First-principles data

Crystal & Space group & System & Method & Remark & Result & experiment \\
\hline
Al$_2$In$_2$P$_3$Sb & R3m & - & r2SCANh & - & theoretical band gap 1.36 eV & - \\
HfZnO$_3$ & R3c & at the lattice parameters of ZnTiO$_3$ & r2SCAN & - & static permittivity 15.9 & - \\
InZnAg$_2$ & Cmmm & - & PBEsol & without LO-TO splitting & top optical phonon 177 cm-1 & - \\
In$_2$Zr$_4$BO & P-3m1 & - & r2SCAN & - & density of states within about 0.2 eV of the Fermi level 0.513 states/eV per atom & - \\
PtNa$_2$Br$_6$ & R-3 & - & r2SCAN & doubtful: it includes the strain energy of another functional's geometry & energy of formation -1.15 eV/atom & PtNa2Br6 (phase not stated): formation enthalpy = -221.8 kcal/mol (298 K) \\
CdO & Fm-3m & under biaxial strain of -1.5% in the (110) plane & rev-vdW-DF2 & - & volume 13.3 Å³/atom & unstrained CdO (Fm-3m): volume = 12.94 Å³/atom (diffraction) \\
CsLi5Bi2 & P3m1 & - & optB88-vdW & - & energy of formation -0.54 eV/atom & - \\
RuNbWTa & F-43m & - & PET-OMAD-S (machine-learned potential) & - & bulk modulus 242 GPa & - \\
Sn$_5$GeSi$_4$C$_2$ & Cm & under biaxial strain of +1% in the (001) plane & PET-MAD-S 1.6 (machine-learned potential) & - & energy relative to the unstrained cell 2.117 meV/atom; mean in-plane stress, positive in tension 1.553 GPa & - \\
zinc blende AlSb & - & +1.5% biaxial strain parallel to (110), zero out-of-plane strain & DD-PBE0 & - & theoretical smallest direct gap 1.686 eV & unstrained AlSb (zincblende, F-43m): smallest direct gap = 2.3 eV (295 K, critical point E0, electroreflectance) \\
P & P2/m & +1% axial strain in the [010] direction & HSE06+D3(BJ) & - & lowest optical phonon at the zone centre (negative if imaginary) 144.5 cm⁻¹ & - \\
C$_3$FN & P2$_1$/m & - & r2SCAN+D4+SOC & - & volume 15.1 Å³/atom & - \\